Y2O2Te in I4/mmm, +0.8% biaxial strain in the (110) plane by PET-OMAD-S (machine-learned potential) => volume 18.6 Å3/atom
silicon(IV) sulfide (SiS2) in #9 by GGA-PBEsol => volume 22.9 Å3/atom; vs observed: SiS2 (I-42d): volume 21.34 Å³/atom (diffraction)
NbMoGe2Si2 in Amm2 by HSE03 => volume 14.7 Å3/atom
Hf2ZrRh in P4/mmm by r²SCAN => volume 19.8 Å3/atom
TaAl2 in P6222, at 10 GPa by r²SCAN => volume 15.6 Å3/atom
Al3B2P3As2 in #160, +1.5% (0001) biaxial strain by HSE => volume 18.1 Å3/atom
MgBeSbH in #156 by rSCAN => volume 15.5 Å3/atom
stannite copper cadmium tin selenide by GGA-PBEsol => volume 24.0 Å3/atom; vs observed: volume 24.26 Å³/atom (diffraction)